Simulation summary

At the r²SCAN+rVV10 level, KBaInBr6 in P-31c, no. 163 shows a formation energy of -1.68 eV per atom. According to r²SCAN+rVV10, PdF5 in C2/c, no. 15 has a formation energy of -1.14 eV per atom. According to r²SCAN, Y2Pt3CuSi4 in P-4m2, no. 115 has a formation energy of -1.05 eV per atom. According to r²SCAN+U, CrIrO4 in I4_1md, no. 109 has a formation energy of -1.59 eV per atom. At the r²SCAN level, CaCo2AsN in Cmcm, no. 63 shows a formation energy of -0.58 eV per atom. According to r²SCAN+rVV10, Sc2S2ICl in Pmm2, no. 25 has a formation energy of -2.10 eV per atom. At the r²SCAN+rVV10 level, RbAuH in Cmmm, no. 65 shows a formation energy of -0.25 eV per atom. At the r²SCAN+rVV10 level, RbInSnAs2 in C2/m shows a formation energy of -0.39 eV per atom. According to r²SCAN, Ta3RhPt2 in P4/mmm, no. 123 has a formation energy of -0.63 eV per atom. At the r²SCAN level, NiPu2O8 in C2/m, no. 12 shows a formation energy of -2.03 eV per atom. At the r²SCAN level, NaPH in P1, no. 1 shows a formation energy of -0.31 eV per atom. According to r²SCAN, CaB6 in Pm-3m has a formation energy of -0.48 eV per atom. When it is measured, the formation enthalpy is -28.6 kcal/mol (298 K). According to r²SCAN, MoFeCo6 in P4/mmm has a formation energy of 0.13 eV per atom. According to r²SCAN, Ni4BP in P4/mmm, no. 123 has a formation energy of -0.37 eV per atom. At the r²SCAN level, Rb3Na2PbF9 in P-3m1, no. 164 shows a formation energy of -2.73 eV per atom. At the r²SCAN level, Ca6Ag5Al in Immm, no. 71 shows a formation energy of -0.26 eV per atom. At the r²SCAN level, LiCu2O2 in Pnma, no. 62 shows a formation energy of -1.10 eV per atom. Experimentally, LiCu2O2 (Pnma) has a formation enthalpy of -555.8 kJ/mol (powder, 298 K, HCl solution calorimetry at room temperature). At the r²SCAN+rVV10 level, C20H16Cl2O4S2 in P-1 shows a formation energy of -0.17 eV per atom. According to r²SCAN+rVV10, LiMnP2S6 in C2, no. 5 has a formation energy of -0.68 eV per atom. According to r²SCAN, Y5NbRu6 in Immm, no. 71 has a formation energy of -0.33 eV per atom. According to r²SCAN, Ti4MoIn3 in P4/mmm, no. 123 has a formation energy of -0.24 eV per atom. According to r²SCAN, SrGaGe in Imm2, no. 44 has a formation energy of -0.61 eV per atom. At the r²SCAN+rVV10 level, C9H19Cl2N3O5Pt in P-1, no. 2 shows a formation energy of -0.45 eV per atom. At the r²SCAN+rVV10 level, C20H24CdCl2N4O10 in P-1 shows a formation energy of -0.17 eV per atom. At the r²SCAN level, BaAg5Cd in I-4m2, no. 119 shows a formation energy of -0.15 eV per atom. At the r²SCAN level, Pb2MgUO6 in P21/c shows a formation energy of -2.42 eV per atom. According to r²SCAN, Mg2Rh3Sb2 in R3m, no. 160 has a formation energy of -0.64 eV per atom. According to r²SCAN+U+rVV10, CsAgFe2I8 in P-3, no. 147 has a formation energy of -0.54 eV per atom. According to r²SCAN, LaAcMgO4 in Cmcm has a formation energy of -3.42 eV per atom. According to r²SCAN, Ba2AgZn3 in Cm, no. 8 has a formation energy of -0.21 eV per atom. According to r²SCAN+U, Ba4GdMn3O12 in R-3m, no. 166 has a formation energy of -2.69 eV per atom. At the r²SCAN level, LiSc2TaN4 in Fmm2, no. 42 shows a formation energy of -1.72 eV per atom.